Calculated properties

TaMo₂ in P3̄m1, no. 164 was studied in GGA-PBE, where its min. optical phonon freq. at Γ (imag. as negative) equals 160.6 1/cm.
Within LDA (VWN), BaAlSiH in P3m1, no. 156 (biaxially strained by -0.5% in the (0001) plane) is found to have a directional harmonic mean hole mass ⟨1/m_h*⟩⁻¹ of 0.684 mₑ.
Within GGA-PBE, Li2MnSiO4 in Fmm2 (-1% biaxial strain in the (100) plane) is found to have a net magnetization of 0.00 μB/atom.
LaCuSbCl in R3m was studied in revPBE, where its directional harmonic mean hole mass ⟨1/m_h*⟩⁻¹ equals 1.804 mₑ.
Within PBE+D3(BJ), ordered AlP₀.₂₅As₀.₇₅ in Pm, no. 6 is found to have a directional harmonic mean hole mass ⟨1/m_h*⟩⁻¹ of 0.320 mₑ.
KSrZrNbO6 in F-43m was studied in LDA (remark: doubtful), where its directional harmonic mean hole mass ⟨1/m_h*⟩⁻¹ equals 1.353 mₑ.
Within PET-MAD-S 1.6 (machine-learned potential), Ba₂Zr₂N₃F₃ in P4mm, no. 99 is found to have a bulk modulus B of 86 GPa.
Within GGA-PBEsol, CuAu-ordered AlGaAs2 in P-4m2 is found to have a computed band gap of 0.99 eV.
Within MACE-MPA-0 (machine-learned potential), Ba3Fe2O5Se in P4/mmm (remark: without LO-TO splitting) is found to have a top zone-centre optical mode of 626 1/cm.
Measurements on YIn3 (Pm-3m) find a volume of 24.33 Å³/atom (diffraction). Within r²SCAN, AuCu3-type YIn₃ is found to have an average volume per atom of 24.6 Å^3/atom.
Within GGA-PBEsol, Nb₄ZrC₂N₃ in P6̄m2, no. 187 is found to have an E_f of -0.89 eV per atom.
Within r2SCAN+D3(BJ), InSb3SeTe5 in Cm (remark: doubtful) is found to have a near-Fermi-level density of states (DOS, window half-width ≈ 0.2 eV) of 0.160 states/eV per atom.